Calculated properties

crystal	space group	case	method	remark	result	experimental value
NiAs-type aluminum arsenide	P6_3/mmc	-	rSCAN	-	volume per atom 18.0 Å^3/atom	AlAs (F-43m): volume 22.67 Å³/atom (diffraction)
Ni2Te	Cmcm	+0.5% biaxial strain in the (010) plane	LDA	-	volume per atom 16.5 Å^3/atom	-
Al1 Ga1 S1 Te1	P3m1	biaxially strained by -2.4% in the (0001) plane, cell otherwise fixed	r2SCAN+rVV10	-	elastic strain energy 12.18 meV per atom; average in-plane stress (tensile positive) -3.256 GPa	-
distrontium cuprate	Immm	+2.4% biaxial strain parallel to (001)	r2SCAN	-	mean density of states in a window of roughly ±0.2 eV centred on EF 0.112 states/eV per atom; elastic strain energy 9.262 meV per atom; average in-plane stress (tensile positive) 4.061 GPa	-
Ag1 Hg2 In1 Se4	I-42m	biaxially strained by -3% in the (001) plane, cell otherwise fixed	rev-vdW-DF2	-	elastic strain energy 17.50 meV per atom; average in-plane stress (tensile positive) -3.369 GPa	-
Al2 O6 Sc1 Y1	P1	-	HSE06	-	calculated band gap 5.52 eV	-
Al1 P1 Se1 Zn1	R3m	-	PET-OMat-S (machine-learned potential)	-	elastic stiffness constant C44 33.29 GPa; Poisson's ratio (Voigt–Reuss–Hill average) 0.267; longitudinal sound speed in the polycrystalline material 5.570 km/s; vt (polycrystal) 3.140 km/s; Debye temperature derived from elastic moduli 370.9 K	-
B19 WIr	-	+1.6% biaxial strain parallel to (001)	PBEsol	without LO-TO splitting	top zone-centre optical mode 187 1/cm	-
Al1 Cu1 Ni1 Zr1	F-43m	+0.75% biaxial strain parallel to (001)	MACE-MPA-0 (machine-learned potential)	-	frequency of the lowest Γ-point optical mode (negative values denote imaginary frequencies) 118.4 1/cm	-
magnesium germanium nitride	R3m	biaxially strained by +3% in the (10-10) plane, cell otherwise fixed	optB88-vdW	doubtful: the gap is so narrow that the bands may be crossed or inverted	calculated Eg^dir 0.099 eV	MgGeN2 (Pna21): band gap 4.28 eV (film, optical transmittance)
As1 O2 Y2	I4/mmm	-	TM	-	calculated band gap 0.00 eV	-
V3Rh2Pt	P4/mmm	-	PBEsol	-	out-of-plane (c-axis) ρλ product 7.495 10⁻¹⁶ Ω m²; Poisson's ratio (Voigt–Reuss–Hill average) 0.295; longitudinal sound speed in the polycrystalline material 6.114 km/s; vt (polycrystal) 3.295 km/s; Debye temperature derived from elastic moduli 461.2 K	-
CaMg2Se3	P-3m1	-	MACE-MPA-0+D3(BJ) (machine-learned potential)	-	G_Hill 41.91 GPa; E_VRH 102.8 GPa; elastic stiffness constant C11 115.5 GPa; elastic stiffness constant C12 35.10 GPa; elastic stiffness constant C13 36.76 GPa; elastic stiffness constant C33 116.0 GPa	-
Hg1 Mg1 Se4 Zn2	P-4m2	-	HISS	-	compression modulus 60 GPa	-
BaCo2F6	P-31m	+1.6% uniaxial strain along [11-20]	PBEsol+U	-	total magnetic moment per atom 0.67 μB/atom	-
F3 H5 Sr4	P-43m	-	LDA	-	longitudinal sound speed in the polycrystalline material 5.157 km/s; vt (polycrystal) 2.938 km/s; Debye temperature derived from elastic moduli 391.1 K	-
zinc-blende calcium telluride	-	-	PET-OMat-S (machine-learned potential)	-	volume per atom 45.0 Å^3/atom	CaTe (Fm-3m): volume 31.93 Å³/atom (diffraction)
Co1 Ge1 Ni1 Si3	R3m	-	vdW-DF2	-	mean density of states in a window of roughly ±0.2 eV centred on EF 0.282 states/eV per atom	-
La3 S3 Sc2 Se3 Y1	Cm	-	PBEsol	-	frequency of the lowest Γ-point optical mode (negative values denote imaginary frequencies) 90.53 1/cm	-
NiSi2	Fm-3m	-	MACE-MPA-0 (machine-learned potential)	without LO-TO splitting	top zone-centre optical mode 269 1/cm	-
PbSi3CGe3	Amm2	+1.5% biaxial strain in the (010) plane	HSE06	-	volume per atom 19.4 Å^3/atom	-
Al1 Co4 In5 Ni2	I4/mmm	-	AM05	doubtful: it includes the strain energy of another functional's geometry	ΔHf -0.08 eV/atom	-
calcium nitride hydride	P-3m1	-	PET-MAD-S 1.6 (machine-learned potential)	-	frequency of the lowest Γ-point optical mode (negative values denote imaginary frequencies) 181.0 1/cm	-
spinel CdIn2O4	Fd-3m	+1% uniaxial strain along [001], other dimensions held	PET-OMat-S (machine-learned potential)	without LO-TO splitting	top zone-centre optical mode 554 1/cm	-